First-principles data

DFT (PBE) gives Ta$_3$V$_3$GaGe [R3, No. 146] a V/N of 15.7 Å^3/atom. DFT (PBEsol) gives a sheet of WMoTe4 an E$_{vac}$ − E$_{VBM}$ of 4.75 eV. HSE06 hybrid DFT predicts that ScSbSe$_2$Te [P2/m, No. 10] has a theoretical band gap E$_g$ of 0.71 eV. In the lab, unstrained Si (α) shows a density of 2.33 g/cm³ (298 K). DFT (PBEsol) predicts that R8 Si [R-3] (-1% biaxial strain in the (0001) plane) has an a of 9.275 Å, a c-axis lattice parameter of 5.640 Å, a calculated density of 2.664 g/cm^3, an average nearest-neighbor distance ⟨d$_{NN}$⟩ of 2.343 Å, a distance from silicon to the closest atom in its first coordination shell of 2.343 Å and a distance from Si to its farthest first-shell neighbor of 2.415 Å. PET-OMat-S (machine-learned potential) predicts that WMo$_3$Ni$_2$Pt$_2$ [Pmm2, No. 25] (remark: without LO-TO splitting) has a highest phonon wavenumber at q = 0 (without LO–TO splitting) of 234 cm^-1. DFT-LDA gives CaCdSi$_2$O$_6$ [C2/c, No. 15] (remark: without LO-TO splitting) a highest phonon wavenumber at q = 0 (without LO–TO splitting) of 1057 cm^-1. DFT (PBE) gives Si7C [P3m1] (+0.8% uniaxial strain along [11-20]) an a of 3.678 Å, a c-axis lattice parameter of 12.20 Å, a calculated density of 2.410 g/cm^3, an average nearest-neighbor distance ⟨d$_{NN}$⟩ of 2.190 Å, a distance from carbon to the closest atom in its first coordination shell of 1.918 Å and a distance from C to its farthest first-shell neighbor of 1.918 Å. DFT-LDA predicts that Cs$_2$CdSeSO$_6$ [R$\bar{3}$m, No. 166] (R$\bar{3}$m-type order, 100% pairs of dissimilar atoms) (remark: doubtful: it includes the strain energy of another functional's geometry) has an E$_f$ of -1.57 eV per atom. r2SCAN+rVV10 gives Pd5CaSe [P4/mmm] a bulk elastic modulus of 127 GPa. rev-vdW-DF2 gives a two-dimensional (2D) nanosheet of germanium(II) sulfide (GeS) a mean 2D Young's modulus of 26.34 N/m. In the lab, Bi2O2Se (I4/mmm) shows a hole mass of 0.3 m_e (single crystal, transverse, ARPES). PBE+D3(BJ) predicts that bismuth oxyselenide (Bi$_2$O$_2$Se) [R$\bar{3}$m, No. 166] (remark: doubtful) has a directional harmonic mean hole mass ⟨1/m$_h$*⟩⁻¹ of 0.485 m₀. HSE06@PBE gives a two-dimensional (2D) nanosheet of As$_4$P$_3$Br$_3$ a theoretical band gap E$_g$ of 1.52 eV. DFT-LDA predicts that YPt$_5$ [P6/mmm, No. 191] (lattice parameters set to YRh$_5$ values) (remark: doubtful) has a density of electronic states g(E) within roughly 0.2 eV on either side of the Fermi level of 0.575 states/eV per atom. When unstrained MnPS3 (C2/m) is measured, the ordered moment is 4.43 μB (for Mn, by neutron diffraction). LDA+U predicts that manganese thiophosphate (MnPS$_3$) [C2/m, No. 12] (+1% equibiaxial strain in (001)) has a largest single-site spin moment (m$_{max}$) of 4.384 Bohr magnetons. DFT (PBE) predicts that Cr$_2$HfCN$_2$ [I4/mmm, No. 139] (+4.5% shear, axes [110] and [001]) (remark: not the ground state) has a net magnetization of 0.86 μB per atom. r2SCAN meta-GGA gives a two-dimensional (2D) nanosheet of ordered Hf$_{0.5}$Ti$_{0.5}$S$_2$ an electron affinity of 5.69 eV.